r2SCAN meta-GGA predicts that ScZrCu2Ga2 (space group #187) has an atomic volume of 16.5 A^3/atom. HSE06 hybrid DFT predicts that CaRh3InGe (space group #187) has an atomic volume of 18.5 A^3/atom. BEEF-vdW gives Nb3Se2Te4 (space group #156) an atomic volume of 27.4 A^3/atom. PET-OMAD-S (machine-learned potential) gives SnGe (space group F-43m) (at 0.5 GPa) an atomic volume of 28.2 A^3/atom. DFT (PBEsol) gives Al2BP2As (space group #156) (+1% biaxial strain in the (0001) plane) an atomic volume of 18.5 A^3/atom. SevenNet-0 (machine-learned potential) gives Hf2TiNbN (space group #123) an atomic volume of 17.4 A^3/atom. r²SCAN+D3(BJ) gives PtI2Br2 (space group #10) an atomic volume of 30.2 A^3/atom. HSE06 hybrid DFT predicts that TiMo (space group #38) has an atomic volume of 15.8 A^3/atom. PET-OMAD-S (machine-learned potential) predicts that orthorhombic copper zinc silicon selenide has an atomic volume of 20.7 A^3/atom. DFT (PBEsol) predicts that GaAlB2P4 (space group #38) (-2% biaxial strain in the (001) plane) has an atomic volume of 15.2 A^3/atom. r2SCAN meta-GGA predicts that YNaSSe (space group Cmmm) has an atomic volume of 24.0 A^3/atom. r²SCAN+D3(BJ) gives KBC (space group #194) an atomic volume of 11.3 A^3/atom. SCAN+rVV10 predicts that Nb2CrMn (space group #225) (+2% uniaxial strain along [001]) has an atomic volume of 14.4 A^3/atom. PET-MAD-S 1.6 (machine-learned potential) predicts that Sn2Si (space group #156) has an atomic volume of 30.0 A^3/atom. WC gives Hf2Mo3Cr (space group #166) an atomic volume of 16.9 A^3/atom. DFT (PBEsol) predicts that MnNi2Al (space group Fm-3m) has an atomic volume of 11.6 A^3/atom. MACE-MPA-0 (machine-learned potential) gives Hf2NbN (space group #65) an atomic volume of 16.4 A^3/atom. r2SCAN meta-GGA predicts that LiMgGaO3 (space group Imm2) has an atomic volume of 8.8 A^3/atom. HSE06 hybrid DFT gives SrIrGe3 (space group #107) an atomic volume of 20.2 A^3/atom. HSE06 hybrid DFT predicts that Y3PdAl3Si2 (space group #189) has an atomic volume of 19.3 A^3/atom. r2SCAN meta-GGA predicts that Ca4N2ClI (space group R-3m) (+2.4% biaxial strain in the (11-20) plane) has an atomic volume of 21.6 A^3/atom. r2SCAN meta-GGA gives NiVP2 (space group #194) an atomic volume of 12.8 A^3/atom. r²SCAN+SOC gives HfAuCuZn (space group F-43m) an atomic volume of 15.9 A^3/atom. HSE06+D3 predicts that As2Se3 (space group P-3m1) (at 4 GPa) has an atomic volume of 21.3 A^3/atom. Measurements on As2Se3 (P21/c) at ambient pressure find a volume of 25.93 Å³/atom (diffraction). PET-OMat-S (machine-learned potential) gives ScAlNAs (space group #160) an atomic volume of 18.1 A^3/atom. rMS-RPBEl gives PtCu (space group #59) an atomic volume of 13.4 A^3/atom. rev-vdW-DF2 predicts that WSTe (space group #160) (at 0.5 GPa) has an atomic volume of 21.2 A^3/atom. HISS predicts that CsRb3K2As2 (space group P3m1) (at 2 GPa) has an atomic volume of 37.0 A^3/atom. HISS+SOC gives LaCuIn3 (space group Fmm2) an atomic volume of 23.8 A^3/atom. r2SCAN meta-GGA gives BaCd2Sb (space group P4mm) an atomic volume of 33.0 A^3/atom. DFT-LDA predicts that ZnAl2Se3Te (space group P1) has an atomic volume of 24.5 A^3/atom. DFT (PBEsol) gives 2H-SiC (space group P63mc) (+0.75% biaxial strain in the (11-20) plane) an atomic volume of 10.5 A^3/atom. In the lab, unstrained SiC (P63mc) shows a volume of 10.34 Å³/atom (diffraction).